Simulation summary

According to DFT-PBE, the (111) surface of Cu [Fm-3m] (8.2 Å film) has a theoretical band-gap energy of 0.0 eV. As measured, bulk Cu (Fm-3m) has a band gap of 0 eV (a metal, no gap).
According to DFT (LDA), a two-dimensional (2D) nanosheet of HfSSe [P3m1] (1 layer) (remark: doubtful) has an EA of 5.2 eV.
At the DFT-PBE level, the (11-20) surface of anti-CdI2-type Ti2O (8.9 Å film) shows a γ_surf of 2.1 J/m2.
At the DFT (LDA) level, the (10-11) surface of Cu4Au [R-3m] (6.9 Å film) shows a γ_surf of 1.6 J/m2. In experiments on Cu0.8Au0.2 (alloy), the mean surface energy is 1.16 J/m² (1123 K).
According to rev-vdW-DF2, the (110) surface of BiPdHf [I4mm] (9.6 Å film) has a WF of 4.2 eV.
At the DFT-PBE level, S_Se (q = 0) in a sheet of WSSe (36-atom cell, from the pure elements) (remark: doubtful: it includes the strain energy of another functional's geometry) shows an E_form of -0.8 eV.
At the DFT (r2SCAN) level, the (010) surface of NiPtCoFe3 [Amm2] (3.7 Å film) shows a N(E) within ~0.2 eV of E_F of 0.959 states/eV per atom, a near-E_F spin polarization of -67.00 % and a maximum local spin moment of 3.234 μ_B.
According to DFT-PBEsol, the (11-20) surface of CdPbTe2 [R-3m] (8.8 Å film) has a nearest-neighbor distance averaged over all atoms of 2.863 Å, a film thickness t from the outermost nuclear positions of 7.418 Å and a minimum atomic pair distance r_min of 2.793 Å.
At the DFT (r2SCAN) level, In3Li [Pm-3m] (remark: doubtful) shows a N(E) within ~0.4 eV of E_F of 0.339 states/eV per atom.
At the DFT-PBEsol level, In3AlAsSb3 [R3m] shows a bulk modulus K of 47 GPa.
At the DFT (r2SCAN) level, a two-dimensional (2D) nanosheet of Bi3Sb2AsSe3Te6 (remark: doubtful) shows a valence band maximum below the vacuum level of 5.7 eV.
At the DFT-PBE level, InAl3Co2Mn2 [Fmmm] shows a total magnetic moment per atom of 0.4 μ_B/atom.
According to DFT (LDA), SnHgTi2 [Pmmm] (remark: doubtful: it includes the strain energy of another functional's geometry) has a ΔE_f of -0.3 eV per atom.
At the DFT-PBE level, Al8NiCoRh2Ru4 [Cmmm] (remark: doubtful: it includes the strain energy of another functional's geometry) shows a ΔE_f of -0.7 eV per atom.
According to HSE06@PBE, Si_Sn (q = 0) in ordered Sn0.125Si0.875 [P-43m] (32-atom cell) has a theoretical widest band gap in the vicinity of the Fermi level of 0.897 eV and a theoretical energy gap between occupied and unoccupied states of 0.897 eV.
At the PBE+D3(BJ) level, the (001) surface of CuAl [Pmmn] (20.7 Å film) shows a N(E) within ~0.2 eV of E_F of 0.322 states/eV per atom.
According to DFT (LDA), the (110) surface of Si3C2Ge [C2221] (13.7 Å film) has a valence band maximum below the vacuum level of 4.9 eV.
According to GFN1-xTB (tight binding), AlGa3SbPAs2 [Pm] has a cell volume per atom of 24 Å3/atom.
At the DFT-PBE level, the (10-10) surface of CdI2-type NiTe2 (10.0 Å film) shows a N(E) within ~0.2 eV of E_F of 0.575 states/eV per atom.
At the PBE+D3 level, the (11-20) surface of Si2CGe [R3m] (7.1 Å film) shows a WF of 4.7 eV.
At the rev-vdW-DF2 level, a two-dimensional (2D) nanosheet of Sn2PbO3 [P2_1/m] (2 layers) shows an EA of 3.2 eV.
At the DFT-PBE level, ordered Hg0.8Zn0.2Se [R3m] shows a lowest zone-center optical phonon frequency (negative if imaginary) of 18.02 1/cm.
According to DFT (r2SCAN), InGaS3 [R-3] has a directional harmonic mean hole mass ⟨1/m_h*⟩⁻¹ of 0.645 mₑ.
According to MACE-MPA-0 (machine-learned potential), Te_i (q = 0) in antifluorite Na2Te (24-atom cell, Te-rich) has an E_form of 1.3 eV.
At the EAM (force field) level, the (0001) surface of hcp Co (5.9 Å film) shows a γ_surf of 2.4 J/m2. In experiments on Co (β (HCP), P63/mmc), the mean surface energy is 2.1 J/m².
At the HSE06@PBE level, a sheet of gamma-InSe [R3m] (1 layer) shows a valence band maximum below the vacuum level of 6.4 eV.
At the DFT-PBEsol level, the (11-20) surface of InGaPSb [P3m1] (6.3 Å film) shows a valence band maximum below the vacuum level of 5.1 eV.
At the MACE-MPA-0 (machine-learned potential) level, Ni_Co in WCoP [Pnma] (1 in 8) shows a substitution energy E_sub of 0.3 eV.
According to vdW-DF2, Vac_O (q = 0) in cubic NiO (32-atom cell) (remark: doubtful) has a N(E) within ~0.4 eV of E_F of 1.056 states/eV per atom.
According to DFT (r2SCAN), the (100) surface of CoCuSr4N4 [C2/m] (18.6 Å film) has a theoretical band-gap energy of 0.2 eV.
At the MACE-MPA-0 (machine-learned potential) level, the (100) surface of ZrLiSiAs [P4/nmm] (7.3 Å film) shows a γ_surf of 1.4 J/m2.
At the optB86b-vdW level, a two-dimensional (2D) nanosheet of Pt3SSe5 [Cm] (2 layers) shows a theoretical band-gap energy of 0.3 eV.